Calculated properties

formula; space group; method; remark; result; experiment
CaBePF; P4/nmm; DFT-r2SCAN; -; mean atomic volume 14.6 A^3/atom; -
monoclinic LiHoW2O8; P2/c, no. 13; DFT-r2SCAN; -; mean atomic volume 12.0 A^3/atom; -
TiAg4Zn5; P4/mmm; DFT-r2SCAN; -; heat of formation -0.08 eV per atom; -
rhombohedral ZnGeSe2; R3m, no. 160; r2SCAN+SOC; -; "valence-band spin splitting 87 meV; conduction-band spin splitting 0.00 meV; CB spin-splitting coefficient α 0.15 eV Å"; -
rhombohedral Mn4Ni8Ga3Ge; R-3m, no. 166; DFT-r2SCAN; -; "unscreened plasma frequency 5.72 eV; r.m.s. Fermi speed 4.65 ×10⁵ m/s; product of resistivity and mean free path 9.23 ×10⁻¹⁶ Ω m²; minimum plasma frequency 5.35 eV; ħω_p (max) 5.89 eV; ρλ product along the best axis 8.73 ×10⁻¹⁶ Ω m²"; -
La2Ni3ZnGa4; P-4m2; DFT-r2SCAN; metallic, and in good metals electrons carry most of the heat; "B/G ratio 4.11; longitudinal wave speed cL 4.23 km/s; shear wave velocity 1.81 km/s; Debye-averaged speed of sound 2.05 km/s; Debye temperature TD 233 K; minimal lattice thermal conductivity (k_min) 0.64 W/(m K)"; -
tetragonal V4CrMn5; P4/mmm, no. 123; DFT-r2SCAN; -; "volume-normalised absorption cross-section of a small spherical particle in water over 400–700 nm 11 μm²/μm³; volume-normalised absorption cross-section of a small spherical particle in water over 700–1350 nm 5.8 μm²/μm³"; -
monoclinic RbTl2NpCl8; P2/m, no. 10; r2SCAN+rVV10; -; "unscreened plasma frequency 0.69 eV; r.m.s. Fermi speed 2.04 ×10⁵ m/s; product of resistivity and mean free path 230 ×10⁻¹⁶ Ω m²; minimum plasma frequency 0.28 eV; ħω_p (max) 1.02 eV; ρλ product along the best axis 115 ×10⁻¹⁶ Ω m²"; -
rhombohedral Mg3In2; R-3m, no. 166; DFT-r2SCAN; -; "ε2^inter(0.5 eV) 80; ε2^inter(0.75 eV) 32; ε2^inter(1 eV) 36; ε2^inter(1.25 eV) 45; ε2^inter(1.5 eV) 33; ε2^inter(2 eV) 17"; -
hexagonal YRhP; P-6m2, no. 187; DFT-r2SCAN; -; "Y 4d PDOS per atom integrated over occupied states 1.9; normalized first moment of the occupied Y 4d projected density of states about EF -2.81 eV; Rh 4d PDOS per atom integrated over occupied states 8.4; normalized first moment of the occupied Rh 4d projected density of states about EF -2.72 eV; P 3p PDOS per atom integrated over occupied states 3.7; normalized first moment of the occupied P 3p projected density of states about EF -3.88 eV"; -
monoclinic AcHCl2; P2_1/m, no. 11; DFT-r2SCAN; -; "hull distance 21 meV/atom; cohesive energy (E_coh) 4.25 eV per atom; theoretical density 5.10 g cm⁻³; spin-orbit-corrected formation energy per atom -2.131 eV per atom"; -
SrZrBr6; C2/m; DFT-HSE06; -; calculated Eg 3.65 eV; -
monoclinic TaPt3; P2_1/m, no. 11; DFT-r2SCAN; -; incompressibility 285 GPa; -
rhombohedral BaIn2Sn9; R-3m, no. 166; DFT-r2SCAN; -; "zz component of the Ba electric-field-gradient tensor in its principal axis system 2.55 ×10²¹ V/m²; quadrupole asymmetry parameter for barium 0.00; Ba quadrupolar coupling constant CQ (absolute value) 14.5 MHz; highest Ba NQR frequency 7.27 MHz; zz component of the In electric-field-gradient tensor in its principal axis system -6.28 ×10²¹ V/m²; quadrupole asymmetry parameter for indium 0.00"; -
monoclinic BaBiBS4; C2/m, no. 12; DFT-r2SCAN; -; "zz component of the Ba electric-field-gradient tensor in its principal axis system 1.96 ×10²¹ V/m²; quadrupole asymmetry parameter for barium 0.22; Ba quadrupolar coupling constant CQ (absolute value) 11.2 MHz; highest Ba NQR frequency 5.64 MHz; zz component of the Bi electric-field-gradient tensor in its principal axis system -52.3 ×10²¹ V/m²; quadrupole asymmetry parameter for bismuth 0.53"; -
trigonal Mo2Se3S; P3m1, no. 156; r2SCAN+rVV10; -; "B/G ratio 1.45; longitudinal wave speed cL 3.97 km/s; shear wave velocity 2.38 km/s; Debye-averaged speed of sound 2.63 km/s; Debye temperature TD 289 K; minimal lattice thermal conductivity (k_min) 0.66 W/(m K)"; -
rhombohedral SrBi2InO6; R3, no. 146; DFT-r2SCAN; -; incompressibility 113 GPa; -
rhombohedral LiCuF2; R-3m, no. 166; DFT-r2SCAN; -; "mean Bader atomic volume of lithium 2.7 Å³; mean Bader atomic volume of copper 13.8 Å³; mean Bader atomic volume of fluorine 12.4 Å³"; -
tetragonal KAuSn3; I4mm, no. 107; DFT-r2SCAN; -; "unscreened plasma frequency 4.77 eV; r.m.s. Fermi speed 7.68 ×10⁵ m/s; product of resistivity and mean free path 18.3 ×10⁻¹⁶ Ω m²; minimum plasma frequency 3.14 eV; ħω_p (max) 5.41 eV; ρλ product along the best axis 14.8 ×10⁻¹⁶ Ω m²"; -
tetragonal TaRhAl2; P4/mmm, no. 123; DFT-r2SCAN; metallic, and in good metals electrons carry most of the heat; "B/G ratio 1.87; longitudinal wave speed cL 5.82 km/s; shear wave velocity 3.25 km/s; Debye-averaged speed of sound 3.62 km/s; Debye temperature TD 439 K; minimal lattice thermal conductivity (k_min) 1.1 W/(m K)"; -
orthorhombic Y6Rh2Ge; Immm, no. 71; DFT-r2SCAN; -; "dNN(Rh–Rh) 2.63 Å; minimum Y–Rh interatomic distance 2.71 Å; minimum Y–Ge interatomic distance 3.05 Å"; -
orthorhombic CaCu5P2; Immm, no. 71; DFT-r2SCAN; -; "Cu 3d PDOS per atom integrated over occupied states 9.7; normalized first moment of the occupied Cu 3d projected density of states about EF -3.43 eV; P 3p PDOS per atom integrated over occupied states 4.4; normalized first moment of the occupied P 3p projected density of states about EF -4.45 eV"; -
tetragonal Sc2MgNb; P4/mmm, no. 123; DFT-r2SCAN; -; "R(450 nm) 55 %; R(550 nm) 56 %; R(633 nm) 62 %; R(650 nm) 61 %"; -
triclinic C6H4F8N2P4; P-1, no. 2; r2SCAN+rVV10; -; mean atomic volume 13.1 A^3/atom; volume = 14.15 Å³/atom (100 K, diffraction)